Compound, Symmetry, System, Functional, Remark, Result, measured
Ca3La4, I4/mmm, "(101) surface, 7.4 Å film", HSE06 hybrid DFT, doubtful: it includes the strain energy of another functional's geometry, surface energy 0.6 J m-2, -
Ti2C, #141, "copper substitutional on titanium (Cu_Ti), substituted fraction x = 1/16", optB88-vdW, doubtful: it includes the strain energy of another functional's geometry, energy of substitution 2.7 eV, -
Pb2CdSeTe2(010) slab, #44, 9.3-Å-thick slab, HISS+SOC, doubtful: this k-mesh is coarse for a metal, ionization potential (IP) 4.8 eV, -
MgZn2S2Te, Imm2, -, GGA-PBEsol, -, m_h* (harmonic average over directions) 0.558 mₑ; shear modulus (VRH average) 22.11 GPa; polycrystalline Young's modulus (Hill) 59.06 GPa; ν_VRH 0.336; polycrystalline longitudinal sound velocity 4.645 km/s, -
PtSeTe(010) slab, #12, 4.0-Å-thick slab, GGA-PBEsol, -, WF 4.3 eV, -
CaV2O5, Pmmn, "Fe substituting for V, 1 in 8", HSE06 hybrid DFT, not the ground state; doubtful: it includes the strain energy of another functional's geometry, energy of substitution 3.9 eV, -
K2FeO6I, #225, "neutral iron vacancy defect (Vac_Fe), 40-atom supercell", r2SCANh, not the ground state, computed gap between the highest occupied and lowest unoccupied levels 0.000 eV; cell spin magnetic moment 18 μB; largest local spin magnetic moment μ_spin 4.124 μB, -
Mo4InGeC2, #187, -, GGA-PBEsol, -, compression modulus 208 GPa, -
La3CoAl3Si2, #189, -, r2SCAN meta-GGA, -, a-axis lattice constant 7.175 Å; cell length c 4.371 Å; theoretical density 5.222 g/cc; mean nearest-neighbor separation 2.801 Å; shortest nearest-neighbor distance 2.703 Å, -
Y2Rh3GaGe4, #115, -, r2SCAN meta-GGA, -, electronic density of states near the Fermi level (within about 0.4 eV) 0.440 states/eV per atom, -
Sr2CoPtO6, I4/m, -, GGA-PBEsol, -, compression modulus 146 GPa, -
Mo2Co2Ni3Si8, #160, "germanium substitutional on silicon (Ge_Si) (site 6 of 8), substituted fraction x = 1/24", r2SCAN meta-GGA, -, energy of substitution 0.3 eV, -
Fr2KAgF6, #225, "neutral fluorine vacancy defect (Vac_F), 30-atom cell, μ_i = μ_i(pure element)", GGA-PBEsol, -, energy of formation 1.5 eV, -
Cd3SeTe2, #21, "arsenic substitutional on tellurium (As_Te) (site 2 of 3), 12.5% As substitution", B3LYP, -, computed gap between the highest occupied and lowest unoccupied levels 0.000 eV, -
MgV2Ga4, #139, "neutral magnesium vacancy defect (Va_Mg), 28-atom cell, μ_i = μ_i(pure element)", GGA-PBEsol, -, energy of formation 0.5 eV, -
In2PAs(010) slab, #26, 7.3-Å-thick slab, GGA-PBEsol, -, ionization potential (IP) 4.9 eV, -
W2SeTe3, P21/m, -, evGW0@PBEsol, -, computed band gap 1.1 eV, -
CrPd5Te, P4/mmm, -, TASK, not the ground state, electronic density of states near the Fermi level (within about 0.4 eV) 0.711 states/eV per atom; degree of spin polarisation around E_F 58.49 %; largest local spin magnetic moment μ_spin 3.913 μB, -
BaMgBiH, P3m1, "(11-20) surface, 9.6 Å film", r2SCAN meta-GGA, -, ionization potential (IP) 4.2 eV, -
LaPt2ZnSi, #129, "aluminum substitutional on zinc (Al_Zn), 12.5% Al substitution", HSE06 hybrid DFT, -, electronic density of states near the Fermi level (within about 0.4 eV) 0.552 states/eV per atom, -
In4Ga3As7, #1, "neutral indium vacancy defect (Vac_In) (site 3 of 4), 28-atom cell, μ_i = μ_i(pure element)", DFT-LDA, doubtful: it includes the strain energy of another functional's geometry, energy of formation 3.3 eV, -
Sr6AuN, C2/m, -, HISS, -, electronic density of states near the Fermi level (within about 0.4 eV) 0.609 states/eV per atom, -
Tl2SeI4, #139, -, HISS, -, computed band gap 2.4 eV, -
16H polytype of CdI2, P63mc, "sheet, 2 layers", HSE06+D3, -, computed minimum direct band gap 3.591 eV, "CdI2 (4-layer polytype, P-3m1): smallest direct gap 3.6 eV (film, 150 nm, 295 K, optical absorption)"